Computed values

compound & symmetry & system & functional & remark & result & expt. \\
\hline
monoclinic Ge2Ni3Pt5Si6 & #6 & - & vdW-DF & - & electronic density of states near the Fermi level (within about 0.4 eV) 0.300 states/eV per atom & - \\
trigonal Cs4O6TeW & #143 & - & DFT-LDA & doubtful & hole conductivity effective mass (directional harmonic mean) 1.252 mₑ & - \\
trigonal ordered GeS1.75Se0.25 & #156 & +2% biaxial strain in the (0001) plane & PBE+D3(BJ) & - & V/N 20.1 Å³ per atom & - \\
trigonal CuIn2Sn & #156 & - & SevenNet-l3i5 (machine-learned potential) & doubtful: it relaxed to a cell whose proportions differ from the given one's by over 8% & V/N 23.7 Å³ per atom & - \\
CoPdSi4 & R-3m & -2% uniaxial strain along [0001] & DFT (PBEsol) & - & V/N 14.0 Å³ per atom & - \\
trigonal Al2Cu9Ru & #164 & at 10 GPa & WC & - & calculated E_gap 0.00 eV & - \\
wurtzite zinc monoselenide & - & +1% biaxial strain in the (0001) plane & DFT (PBEsol) & - & V/N 22.7 Å³ per atom & unstrained ZnSe (P63mc): volume = 22.39 Å³/atom (diffraction) \\
Al3NPAs & P3m1 & - & SCAN & - & formation energy per atom -0.64 eV/atom & - \\
geikielite (magnesium titanium trioxide) & #148 & - & DFT (r2SCAN) & - & calculated E_gap 4.16 eV & band gap = 3.7 eV (298 K) \\
tetragonal Ba5Mn3O10 & #139 & - & PBE+U & - & net magnetic moment μ 0.61 μ_B/atom & - \\
cubic chromium monoantimonide (CrSb) & #216 & at 10 GPa & DFT (r2SCAN) & - & net magnetic moment μ 1.50 μ_B/atom & - \\
monoclinic BiCu2O4Sb & #11 & - & hybrid DFT (HSE06) & - & calculated smallest valence-to-conduction band gap at the same k-point 1.517 eV & - \\
AlB2-type titanium diboride & #191 & -1% biaxial strain in the (11-20) plane & SevenNet-0 (machine-learned potential) & - & V/N 8.5 Å³ per atom & unstrained TiB2 (P6/mmm): volume = 8.59 Å³/atom (diffraction) \\
hexagonal GaNi6Si2 & #189 & - & rSCAN & - & electronic density of states near the Fermi level (within about 0.2 eV) 0.530 states/eV per atom & - \\
rhombohedral InO3Sc & #161 & -1% biaxial strain in the (0001) plane & DFT (PBEsol) & - & V/N 12.0 Å³ per atom & - \\
rhombohedral Ca2LaO6Ru & #148 & - & DFT (PBEsol) & not the ground state & conduction-band effective mass 0.85 mₑ & - \\
tetragonal ordered W0.75Mo0.25O3 & #107 & +1.6% uniaxial strain along [001], other dimensions held & DFT (PBEsol) & - & elastic strain energy 1.676 meV/atom; applied uniaxial stress (σ > 0 for tension) 2.662 GPa & - \\
monoclinic Ge2N4Si & #9 & - & DFT (r2SCAN) & - & conduction-band effective mass 0.30 mₑ & - \\
orthorhombic Co3Fe2Ni3 & #47 & - & optB86b-vdW & - & net magnetic moment μ 1.48 μ_B/atom & - \\
orthorhombic AgAlCuPt & #47 & - & DFT (PBEsol) & - & unit-cell edge length a 3.577 angstrom; b-axis length 3.871 angstrom; c lattice constant 4.088 angstrom; theoretical density 11.54 g/cm^3; average nearest-neighbor distance 2.635 angstrom; smallest first-neighbour distance of silver 2.635 angstrom & - \\
W7Ta & P-4m2 & - & GFN1-xTB (tight binding) & without LO-TO splitting & highest-frequency Γ mode without LO–TO splitting 399 cm^-1 & - \\
tetragonal O5Rb2Sn2 & #123 & +2.4% uniaxial strain along [100], other dimensions held & DFT (PBEsol) & - & elastic strain energy 4.220 meV/atom; applied uniaxial stress (σ > 0 for tension) 3.435 GPa & - \\
LiAuRe2O8 & I-4 & - & DFT (PBEsol) & doubtful & hole conductivity effective mass (directional harmonic mean) 2.008 mₑ & - \\
orthorhombic Ti2W5 & #69 & +0.75% uniaxial strain along [001] & EAM (force field) & - & V/N 16.4 Å³ per atom & - \\